Calculated properties

Calculations on Nb1 O4 P1 (space group Cmmm) with DFT (PBEsol) (remark: doubtful) yield a DOS within ~0.2 eV of EF of 0.065 states/eV per atom.

With DFT (PBEsol), we obtain for Co3 Mn1 (space group R-3m) (-1% biaxial strain in the (0001) plane) a DOS within ~0.2 eV of EF of 1.289 states/eV per atom, an average electron speed at the Fermi level of 2.619 10⁵ m/s, a spin polarisation near the Fermi level of -37.31 %, a highest spin magnetic moment among all atomic sites of 2.588 Bohr magnetons, a strain-induced change in total energy of 3.559 meV/atom and an average in-plane stress (tensile positive) of -4.758 GPa. Experimentally, unstrained Co0.75Mn0.25 (alloy, Fm-3m) has an ordered moment of 0.6 μB (for Co, average moment).